Computed values

CaMg2F6 [P-31m] / DFT-r2SCAN / calculated min. direct gap: 8.25 eV
Ag2PdCl5 [P-1] / DFT-HSE06 / calculated min. direct gap: 0.84 eV
S3O4Br6 [C2] / DFT-HSE06 / calculated min. direct gap: 3.40 eV
rutile TiO2 [P4_2/mnm] / r2SCAN+rVV10 / calculated min. direct gap: 2.22 eV [measured: smallest direct gap 3.2 eV (rutile)]
GaSbO4 [I41md] / HSEsol / calculated min. direct gap: 3.09 eV / calculated SOC-corrected band gap: 3.10 eV / mass density: 6.74 g/cm³ / decomposition energy (negative if stable): -108 meV per atom [measured: GaSbO4 (tetragonal, P42/mnm): density 6.57 g/cm³]
K2PdBr4 [P4/mmm] / DFT-HSE06 / calculated min. direct gap: 2.50 eV [measured: optical gap 1.82 eV (single crystal, 8 K, optical absorption)]
BaHgOTe [P6_3mc] / HSEsol / calculated min. direct gap: 1.51 eV / calculated SOC-corrected band gap: 1.23 eV / mass density: 7.29 g/cm³ / decomposition energy (negative if stable): 93 meV per atom
K2MoO4 [P-3m1] / DFT-HSE06 / calculated min. direct gap: 6.13 eV